DFT results

Task: estimate the r²SCAN result for Zr2HfSiO8 (C2/m).
Answer: Zr-site bond length averaged over the 6 nearest neighbours 2.091 Å

Q: What does GGA-PBE give for SnHfO3 (Pm-3m)?
A: The volume is 14.0 A^3/atom.

Task: estimate the GGA-PBEsol result for TiSnPb2O6 (Pmm2) (remark: doubtful).
Answer: directional harmonic mean hole mass ⟨1/m_h*⟩⁻¹ 0.655 m_e

Q: What does GGA-PBE give for ZnHg4Se5 (R3m) (ε = +2% along [0001], all other strain components zero)?
A: The strain energy is 2.979 meV/atom and the uniaxial stress σ (positive in tension) is 1.512 GPa.

Q: What does GGA-PBEsol give for AgCu4NiSn2 (Amm2) (+1% biaxial strain in the (100) plane, other dimensions held)?
A: The density of states within about 0.2 eV of the Fermi energy is 0.393 states/eV per atom and the ⟨σ_∥⟩ (tension positive) is 2.528 GPa.

Task: estimate the HSE result for zinc-blende beryllium selenide (F-43m) (uniaxial [111] strain of -1.2%).
Answer: computed E_g^dir 5.498 eV
Measurements on unstrained BeSe (zincblende, F-43m) find a smallest direct gap of 5.5 eV (direct gap at zone centre).

Q: What does GGA-PBE give for NbW2RuO8 (Cmmm) (remark: doubtful)?
A: The density of states within about 0.4 eV of the Fermi energy is 0.314 states/eV per atom.

Task: estimate the PET-MAD-S 1.6+D3(BJ) (machine-learned potential) result for HgCdCl4 (C2/m).
Answer: volume 25.2 A^3/atom

Q: What does GGA-PBE give for InN (F-43m)?
A: The volume is 16.1 A^3/atom.
In the lab, InN (P63mc) shows a volume of 15.39 Å³/atom (diffraction).

Task: estimate the r²SCAN result for Sn2Mg2GeO8 (C2/m).
Answer: CBM effective mass 0.31 m_e

Task: estimate the r²SCAN result for Al2GaSrSi (P-3m1) (uniaxial [1-100] strain of -1%).
Answer: mean lateral strain ε_lat 0.357 %

Q: What does GGA-PBEsol give for hcp thulium (uniaxial [11-20] strain of -1%)?
A: The computed E_g is 0.00 eV.
In experiments on unstrained Tm (P63/mmc), the band gap is 0 eV (a metal, no gap).

Q: What does GGA-PBE give for Ba2ZrRuO6 (P4/mmm)?
A: The formation energy per atom is -2.54 eV atom⁻¹.

Q: What does rigid-ion Morse (force field) give for BaSr2Zn3O6 (C2)?
A: The lowest optical phonon frequency at Γ (imaginary shown as negative) is 73.95 cm-1.

Q: What does PBE+D4 give for Al5GaAs6 (Pmm2) (biaxially strained by -1.5% in the (001) plane)?
A: The directional harmonic mean hole mass ⟨1/m_h*⟩⁻¹ is 0.204 m_e.

Q: What does Stillinger-Weber (force field) give for wurtzite cadmium telluride (relaxed from Cmc2_1)?
A: The compression modulus is 28 GPa.
Measurements on CdTe (F-43m) find a bulk modulus of 43.7 GPa.